Simulation summary

Formula  Space group  Case  experiment  Functional  Remark  Result
cupric oxide  P42/mmc, #131  (101) face, 5.1 Å slab  -  revPBE+D3(BJ)  -  near-Fermi-level density of states (DOS, window half-width ≈ 0.2 eV) 0.646 states/eV per atom
MoW3S8  -  free-standing 2D crystal  -  revPBE  -  valence band maximum below the vacuum level 5.56 eV
Pb2TiSnO6  P4mm, #99  substitutional In impurity at the Sn site, substituted fraction x = 1/4  -  DFT (PBE)  -  ΔE_sub 1.17 eV
2H-WSSe  -  free-standing 2D crystal, 1 ML  WSSe (alloy, P63/mmc): optical gap 1.77 eV (1 layer, micro-photoluminescence peak)  r2SCAN meta-GGA  -  computed direct band gap 1.845 eV
Ga2AlPAs2  I-4m2, #119  (100) face, 7.9 Å slab  -  DFT (PBEsol)  -  mean NN distance 2.389 Å; slab thickness between the outermost nuclei 6.526 Å; min. internuclear distance 2.324 Å
Cu2SSe  P3m1  Sb substituting for Se (site 2 of 3), 11.1% Sb  -  DFT (PBEsol)  -  cell parameter a 3.798 Å; unit cell dimension c 16.97 Å; average of the 4 shortest interatomic distances from the doping site 2.531 Å; change in cell volume per atom 1.019 %
Ti2NbAlC2  P3m1, #156  neutral Nb-on-Ti antisite (site 4 of 4), calculated in a cell of 48 atoms  -  r2SCAN meta-GGA  doubtful: the average over energy may be far from the value at the Fermi level itself, and can even change the other way  near-Fermi-level density of states (DOS, window half-width ≈ 0.4 eV) 0.322 states/eV per atom
Ag2ClBr  R-3m  (11-20) surface, 3.9 Å film  -  DFT (PBEsol)  -  computed VBM–CBM gap 1.65 eV